vuagnatite (CaAlSiO4(OH)): calculated and measured properties

### Density
| source | value | notes |
|---|---|---|
| r2SCAN | 3.43 g/cm³ | calculated |
| lab | 3.42 g/cm³ | vuagnatite, calculated from X-ray cell |

### Volume
| source | value | notes |
|---|---|---|
| r2SCAN | 9.49 Å³/atom | calculated |
| the RPA on the volume (on r2SCAN's orbitals) | 9.52 Å³/atom | calculated |
| lab | 9.51 Å³/atom | diffraction |